Computed values

AuCuSn2 (P-3m1)
functional: DFT-PBE
volume: 21.5 Å³ per atom

VTaO4 (Cmmm)
functional: SevenNet-l3i5 (machine-learned potential)
volume: 11.5 Å³ per atom

B2 CoFe
functional: DFT-PBE
volume: 11.5 Å³ per atom
lab value: volume 11.66 Å³/atom (diffraction)

NbZrS2Te2 (P2/m)
functional: rev-vdW-DF2
volume: 24.1 Å³ per atom